DFT results

compound	symmetry	system	theory	remark	result	experiment
Sr2AlNbO6 (100) surface	Fm-3m	-	r2SCAN+rVV10	-	γ_surf 1.58 J/m^2	-
BiGaTeO6	P312	-	r2SCAN meta-GGA	-	total magnetic moment per atom 0.00 μB per atom	-
Ba2Pd3 (010) surface	Cmcm	-	r2SCAN meta-GGA	-	γ_surf 0.33 J/m^2	-
RbInMo2O8	P-3m1	-	r2SCAN meta-GGA	-	formation energy per atom -2.14 eV per atom	-
BaRuP	P4/nmm	-	r2SCAN+rVV10	-	theoretical density 5.54 g/cm3; ΔE vs. competing phases -1 meV/atom; cohesive energy 5.13 eV per atom; D(EF) 0.59 per eV per atom	-
α-CoV2O6	C2/m	-	r2SCAN meta-GGA	-	bulk modulus B 55 GPa	-
ordered Sr0.5Ca0.5CO3	Pmc21	-	r2SCAN meta-GGA	-	total magnetic moment per atom 0.00 μB per atom	-
TiVC	I-42d	-	r2SCAN meta-GGA	-	total magnetic moment per atom 0.00 μB per atom	-
PdTe4	Pmna	-	r2SCAN+rVV10	-	exfoliation energy normalised by in-plane area 28.0 meV/Å^2	-
ScAgSn	Ima2	-	r2SCAN+rVV10	-	total magnetic moment per atom 0.00 μB per atom	-
Al2SiTe	P-4m2	(112) surface	band alignment in G0W0 (on r2SCAN's bands)	about 0.4 eV more on a face of like energy	E_vac − E_VBM at the G0W0 level 5.85 eV; one-shot GW electron affinity at the most stable facet 4.69 eV	-
ScTaN2	P63/mmc	interstitial Al	r2SCAN meta-GGA	-	net spin moment change of the simulation cell after inserting one aluminum atom 0.00 Bohr magnetons	-
HfSnO4	Cmmm	-	HSE06 hybrid DFT	-	theoretical smallest direct band-gap energy Eg,dir 4.15 eV; theoretical density 8.11 g/cm3; ΔE vs. competing phases 23 meV/atom	-
post-perovskite MgGeO3	Cmcm	-	G0W0@r2SCAN	-	theoretical Eg (G0W0) 5.65 eV	MgGeO3 (Pbca): optical gap 5.68 eV (polycrystal, 295 K, diffuse reflectance)
Ni3B	Pnma	(021) surface, no spin	GGA-PBEsol	-	γ_surf 2.71 J/m^2	-
CeNi4In	F-43m	-	r2SCAN meta-GGA	-	formation energy per atom -0.34 eV per atom	-
Li5TaO5	C2/m	-	r2SCAN meta-GGA	-	atomic volume 9.7 Å³ per atom	-
Rh8Zn5B4 (010) surface	Cmmm	-	r2SCAN meta-GGA	-	γ_surf 1.83 J/m^2	-
Ba3SnN	P63/mmc	neutral nitrogen monovacancy, N-rich	r2SCAN meta-GGA	-	E_f 0.36 eV	-
HgZn3S4	I-42m	-	r2SCAN+rVV10	-	formation energy per atom -0.78 eV per atom	-
orthorhombic CaTiO3	Pnma	no spin	r2SCAN meta-GGA	-	formation energy per atom -3.45 eV per atom	CaTiO3 (Pnma): formation enthalpy -3.442 eV/atom (298 K, Kubaschewski's thermochemical tables)
Heusler PrAu2In	-	-	r2SCAN meta-GGA	-	theoretical density 11.91 g/cm3; ΔE vs. competing phases -19 meV/atom; D(EF) 0.37 per eV per atom	-
K2PtIn	P4/nmm	-	r2SCAN meta-GGA	-	shear modulus 6 GPa; modulus of elasticity in tension 16 GPa	-
K3SbS3	P213	neutral sulfur monovacancy	r2SCAN meta-GGA	-	net moment change per monovacancy (ΔM_vac) 0.00 Bohr magnetons	-
Nb12Fe12GeSi23	Pm	no spin	r2SCAN meta-GGA	-	atomic volume 13.1 Å³ per atom	-
SrRhSb	Pnma	-	r2SCAN+rVV10	-	theoretical density 7.41 g/cm3; ΔE vs. competing phases 41 meV/atom; cohesive energy 4.34 eV per atom; D(EF) 0.59 per eV per atom	-
Y3AlN (110) surface	Pm-3m	-	r2SCAN+rVV10	-	γ_surf 1.63 J/m^2	-
Cu5Si	R32	-	r2SCAN meta-GGA	-	bulk modulus B 167 GPa	-
ZnAlSbS (11-20) surface	R3m	-	r2SCAN meta-GGA	-	ionization potential 5.05 eV	-
CaPdCu	Imma	(013) surface	r2SCAN meta-GGA	-	γ_surf 1.05 J/m^2	-
Ag2MgGeSe4 (110) surface	I-4	-	the study of adsorption in HSE06 (starting from r2SCAN+rVV10's structures)	at this coverage	HSE06 ΔE_ads(H) 0.94 eV	-
LaTh2As3	Immm	-	r2SCAN+rVV10	-	bulk modulus B 96 GPa	-